First-principles data

Crystal; Symmetry; Theory; Atomic volume [Å3/atom]; experimental value
BaGa₂Cl₈; P2/c; r2SCAN+rVV10; 29.6; -
HfAgAu₂; Pmmn; r2SCAN; 18.0; -
Ba3Zr2S6; R-3c; r2SCAN+rVV10; 25.4; -
Li₆BrCl₅; C2/m; r2SCAN; 17.4; -
LiZn₂ReN₄; Pmn2₁; r2SCAN; 12.1; -
AgInGeS₄; I4̄; r2SCAN; 23.5; -
ordered Zr₀.₅Ti₀.₅NiCuAl; P4̄m2; r2SCAN; 13.7; -
Hf₂Mn₃Ge₄; Fmmm; r2SCAN; 15.3; -
ScAl₃Ge₃; R3̄; r2SCAN; 20.4; -
CaPd₄ZnAl₂; R3̄m; r2SCAN; 16.8; -
Ca4Ag3Sn; Pmm2; r2SCAN; 27.5; -
RbTl₂Br₃; Immm; r2SCAN+rVV10; 37.2; -
LiLa2Rh4As3; P-4m2; r2SCAN; 18.1; -
MgW₂Rh₉; P4/mmm; r2SCAN; 14.2; -
Sr₂MgWO₆; C2/m; r2SCAN; 12.4; -
Tl₂Ni₂US₄; C2/m; r2SCAN; 22.1; -
LiCoMnO₄; Imma; r2SCAN+U; 9.3; -
ordered PtGe₀.₅Si₀.₅; P2₁/m; r2SCAN; 15.8; -
CrSbSe₃; P2₁/m; r2SCAN+rVV10; 24.2; -
C₁₂H₇Cl₃; P1̄; r2SCAN+rVV10; 11.7; volume 12.06 Å³/atom (90 K, diffraction)
K₂TiI₄Cl₂; C2/m; r2SCAN+rVV10; 34.0; -
HfZrCo4B4; P4/mmm; r2SCAN; 10.1; -
In₃UPu₂Te₆; C2/m; r2SCAN+rVV10; 34.7; -
HfCrZn₄; F4̄3m; r2SCAN; 14.9; -